At the r²SCAN+D4 level, Bi substituting for Se in zinc-blende MgSe in F-43m (1 in 27) shows a M$_{tot}$ per cell of 1 Bohr magnetons and a largest atomic spin magnetic moment of 0.323 Bohr magnetons. At the HISS level, the neutral Ga vacancy in IrPdCuGa in F$\bar{4}$3m, No. 216 (32-atom supercell) shows a D(E) averaged from about 0.4 eV below to about 0.4 eV above E$_F$ of 0.358 states/eV per atom. According to r2SCAN meta-GGA, the (010) surface of Cu2InSeS2 in Cc (5.8 Å film) has a work function of 5.73 eV. According to r2SCAN meta-GGA, the (100) facet of Rh$_2$Pt in Pnma, No. 62 (5.4 Å thick film) has a specific surface energy of 2.55 J/m². According to r2SCAN meta-GGA, Co substituting for Pt (site 1 of 3) in Pt5Al in Cmmm (1 in 30) has a substitutional energy of -0.33 eV. At the r2SCAN meta-GGA level, a Ti atom occupying a Sn lattice site in RuSn$_2$ in I4/mcm, No. 140 (1 out of 16) shows a D(E) averaged from about 0.4 eV below to about 0.4 eV above E$_F$ of 0.590 states/eV per atom. At the BLYP level, the (100) facet of D022 VPd$_3$ in I4/mmm, No. 139 (5.7 Å thick film) (remark: not the ground state; doubtful) shows a specific surface energy of 1.34 J/m². At the GGA-PBEsol level, the (100) surface of KEuPdO3 in C2/m (12.6 Å film) shows a work function of 3.00 eV. At the SCAN level, LiSb$_3$O$_8$ in P2$_1$/c, No. 14 shows a calculated max. energy gap near E$_F$ of 1.787 eV and a calculated ε(lowest unoccupied) − ε(highest occupied) of 1.787 eV. At the HISS level, Mg3CrN4 in Pmn21 shows a calculated max. energy gap near E$_F$ of 3.434 eV and a calculated ε(lowest unoccupied) − ε(highest occupied) of 3.434 eV. At the PET-MAD-S 1.6 (machine-learned potential) level, the neutral Ru vacancy in CaRuGa$_2$ in R$\bar{3}$m, No. 166 (supercell size: 32 atoms, reference: pure elements) shows an E$_{form}$ of 1.07 eV. At the HSE12 level, the (100) facet of SrPSe$_3$ in P2$_1$/c, No. 14 (11.5 Å thick film) shows a CBM depth below vacuum of 2.82 eV. At the r2SCAN meta-GGA level, the neutral Fr vacancy in Fr$_2$AgSbCl$_6$ in Fm$\bar{3}$m, No. 225 (30-atom supercell) shows a mean outward relaxation of the nearest neighbours around the defect of 0.034 Å and a max. displacement of host atoms of 0.088 Å. According to HSE06+D3(BJ), ordered WTe$_{0.75}$S$_{1.25}$ in Pm, No. 6 has a ΔE$_f$ of -0.57 eV per atom. According to r2SCAN meta-GGA, the (100) facet of Sc$_2$In$_3$ in P4/m, No. 83 (17.7 Å thick film) has a D(E) averaged from about 0.2 eV below to about 0.2 eV above E$_F$ of 0.681 states/eV per atom. According to r2SCAN meta-GGA, neutral antisite Mn on the Mg sublattice in Mg$_2$MnIr$_5$B$_2$ in P4/mbm, No. 127 (40-atom supercell) (remark: not the ground state) has a D(E) averaged from about 0.4 eV below to about 0.4 eV above E$_F$ of 0.364 states/eV per atom, a near-E$_F$ spin polarization of 30.95 %, a M$_{tot}$ per cell of 17.39 Bohr magnetons and a largest atomic spin magnetic moment of 4.055 Bohr magnetons. According to r2SCAN meta-GGA, the (010) surface of In3Al2As4Sb in Imm2 (4.3 Å film) has a specific surface energy of 0.52 J/m². At the r2SCAN meta-GGA level, an In atom occupying a Ti lattice site in NiAs-type TiSe (1 out of 18) shows an a-axis length of 3.446 Å, a c lattice constant of 6.847 Å, an avg. dopant–NN distance (6 neighbors) of 2.855 Å and a change in average atomic volume of 2.618 %. At the r²SCAN+rVV10 level, PdNiAu$_2$Sn$_6$ in P2$_1$/c, No. 14 shows a D(E) averaged from about 0.4 eV below to about 0.4 eV above E$_F$ of 0.380 states/eV per atom. According to GGA-PBEsol, the (010) facet of Si in P2$_1$/m, No. 11 (9.6 Å layer with hydrogen surface passivation) has a calculated VBM–CBM gap of 1.63 eV. Measurements on bulk Si (diamond cubic, Fd-3m) find a band gap of 1.12 eV (300 K, absorptance spectroscopy with Tauc analysis). At the WC level, a neutral interstitial H atom in Au$_4$Al in I4/m, No. 87 (25-atom supercell) shows a D(E) averaged from about 0.4 eV below to about 0.4 eV above E$_F$ of 0.260 states/eV per atom. According to rev-vdW-DF2, a neutral Ni vacancy in TiNiSi4 in C2/m (36-atom cell) has a D(E) averaged from about 0.4 eV below to about 0.4 eV above E$_F$ of 0.387 states/eV per atom. According to DFT-LDA, a two-dimensional (2D) nanosheet of TaPt$_2$S$_3$Se$_3$ in Cm, No. 8 (2 monolayers) has a D(E) averaged from about 0.2 eV below to about 0.2 eV above E$_F$ of 0.506 states/eV per atom. According to DFT-LDA, RbCrSnSe$_4$ in Pm, No. 6 (remark: doubtful: the moment doesn't fit the electron count, so bands are partly filled on this k-mesh) has a calculated ε(lowest unoccupied) − ε(highest occupied) of 0.000 eV.